DFT results

compound & symmetry & case & theory & result & experiment \\
\hline
marcasite-type ruthenium diarsenide & No. 58 & (010) slab, 12.3 Å thick film & HSE06 hybrid DFT & calculated energy gap 0.9 eV & bulk RuAs2 (Pnnm): band gap = 0.8 eV (powder, 300 K, optical reflectance) \\
BiSbSe₃ & - & nanosheet & DFT (PBE) & E_vac − E_CBM 5.0 eV & - \\
hcp gold & - & (0001) slab, 17.1 Å thick film & revPBE+D3(BJ) & calculated energy gap 0.0 eV & bulk Au (phase not stated): band gap = 0 eV (a metal, no gap) \\
gamma-CuI & F-43m & (110) surface, 10.5 Å film & HSE03 & calculated smallest valence-to-conduction band gap at the same k-point 2.709 eV & bulk CuI (sphalerite, F-43m): band gap = 2.95 eV (298 K, direct) \\